r²SCANh predicts that Ag2HgI4 in P-42m has a computed smallest direct gap of 2.017 eV. As measured, Ag2HgI4 (I-4) has a band gap of 2.45 eV (nanostructure, diffuse reflectance).

PBE0@PBE gives NaCl-type BaSe (-1.5% biaxial strain in the (001) plane) a computed smallest direct gap of 3.585 eV. In the lab, unstrained BaSe (NaCl structure, Fm-3m) shows a smallest direct gap of 3.66 eV (2 K, at X).

AM05 gives PtS in P42/mmc (-3% biaxial strain in the (001) plane, other dimensions held) a computed smallest direct gap of 0.466 eV. As measured, unstrained PtS (tetragonal, B17, P42/mmc) has an optical gap of 0.8 eV (polycrystal).

HSE06@PBE predicts that B3N2As in I-4m2 has a computed smallest direct gap of 1.863 eV.

DFT-HSE06 predicts that ordered Sn0.5Ge0.5O2 in Cmmm has a computed smallest direct gap of 2.836 eV.

HSE06@PBE predicts that GaAlO3 in R3m has a computed smallest direct gap of 3.645 eV. In the lab, GaAlO3 (alloy, R-3c) shows a band gap of 6.45 eV (film, XPS energy-loss onset).

WC gives cubic BAs a computed smallest direct gap of 3.316 eV. In the lab, it shows a smallest direct gap of 4.12 eV (298 K, ellipsometry).

PBE0@PBE gives B2PSb in R3m (+3% uniaxial strain along [0001], other dimensions held) a computed smallest direct gap of 2.962 eV.

GW (G0W0@PBE) predicts that zinc-blende AlAs in F-43m (-1.6% biaxial strain in the (110) plane) has a computed smallest direct gap of 2.786 eV. In experiments on unstrained AlAs (F-43m), the smallest direct gap is 3.02 eV (at room temperature).

HSE06@PBE predicts that GaAl2PSb2 in Cm has a computed smallest direct gap of 1.484 eV.

DFT-PBE gives GaN (-1% uniaxial strain along [0001]) a computed smallest direct gap of 1.786 eV. Experiment gives unstrained GaN (hexagonal, P63mc) a band gap of 3.4 eV.

HSE06@PBE gives MgGeO2 in R-3m a computed smallest direct gap of 2.541 eV.

GW (G0W0@PBE) gives ordered Sc0.5Al0.5N in P4/mmm a computed smallest direct gap of 1.740 eV.

GW (G0W0@PBE) predicts that layered LiCoO2 (+1.5% biaxial strain in the (0001) plane) has a computed smallest direct gap of 1.997 eV.

HSE06@PBE gives zinc-blende BeSe in F-43m (at 3 GPa) a computed smallest direct gap of 5.699 eV. As measured, BeSe (zincblende, F-43m) at ambient pressure has a smallest direct gap of 5.5 eV (direct gap at zone centre).

GFN1-xTB (tight binding) predicts that SiC in P3m1 (at 2.5 GPa) has a computed smallest direct gap of 2.933 eV. Measurements on SiC (cubic, F-43m) at ambient pressure find a smallest direct gap of 6.0 eV (300 K).